{"formula": "1T-TiSe2", "sg": "P-3m1", "xc": "revTPSS", "C33 [GPa]": 23.1, "C44 [GPa]": 12.4, "C66 [GPa]": 43.9, "measured": "C33 39 GPa, C44 14.3 GPa (trigonal, single crystal, inelastic neutron scattering), C66 39 GPa (trigonal, single crystal, inelastic neutron scattering)"}
{"formula": "orthorhombic Cs₂MgGe₃Se₈", "sg": "P2₁2₁2₁", "xc": "HSEsol", "mean atomic volume [Å³ per atom]": 31.5, "measured": "volume 30.95 Å³/atom (293 K, diffraction)"}
{"formula": "AgInTe2", "sg": "I-42d", "case": "on the r2SCAN+rVV10 structure", "xc": "PBE0", "calculated band gap Eg [eV]": 1.57, "measured": "band gap 0.95 eV (chalcopyrite, thermal gap at 0 K)"}
{"formula": "xenotime thulium phosphate", "xc": "PBEsol", "a-axis lattice constant [Å]": 6.800, "unit-cell parameter c [Å]": 5.932, "measured": "a = 6.829, c = 5.98 Å (diffraction)"}
{"formula": "Ca₃Fe₂Si₃O₁₂ garnet", "xc": "BEEF-vdW", "μ_spin(Fe) [μ_B]": 3.89}
{"formula": "CeCo3B2", "sg": "P6/mmm", "xc": "revPBE+D3", "ΔHf [eV per atom]": -0.54}
{"formula": "monoclinic BaSnS₂ (barium tin sulfide)", "sg": "P2₁/c", "xc": "SCAN", "a-axis lattice constant [Å]": 6.125, "b-axis length [Å]": 12.302, "unit-cell parameter c [Å]": 6.294, "angle β between lattice vectors a and c [degrees]": 96.34, "measured": "a = 6.092, b = 12.162, c = 6.246 Å (monoclinic, P21/c setting, powder XRD, on the paper's own axes)"}
{"formula": "fluorapatite (calcium fluoride phosphate)", "xc": "r²SCAN0", "calculated smallest direct gap [eV]": 8.77}
{"formula": "α-PbAlO(BO₃)", "xc": "PBE+D3", "incompressibility [GPa]": 82}
{"formula": "monoclinic rhodium silicide (RhSi)", "sg": "P2₁/c", "xc": "LDA", "a-axis lattice constant [Å]": 4.539, "b-axis length [Å]": 4.538, "unit-cell parameter c [Å]": 5.508, "angle β between lattice vectors a and c [degrees]": 115.85, "measured": "a = 4.588, b = 4.568, c = 5.535 Å (on the paper's own axes)"}
{"formula": "L12 Zr₃Al", "xc": "HSEsol", "magnetic moment per atom [μB per atom]": 0.00}
{"formula": "orthorhombic CeRhAs (cerium rhodium arsenide)", "sg": "Pnma", "xc": "vdW-DF2", "ΔHf [eV per atom]": -1.08}